Formula  Space group  System  Theory  Cell volume per atom [Å3/atom]  expt.
ZrNCl  R-3m  at 4.5 GPa  PBE+D3(BJ)  16.0  ZrNCl (R-3m) at ambient pressure: volume 17.29 Å³/atom (diffraction)
La2PTe  P4/mmm  -  PET-OMAD-S (machine-learned potential)  29.9  -
HfSiS  P4/nmm  -  DFT-PBEsol  16.2  volume 16.52 Å³/atom (diffraction)
AlB2-type yttrium diboride  -  -  DFT-PBE  12.1  volume 11.98 Å³/atom (diffraction)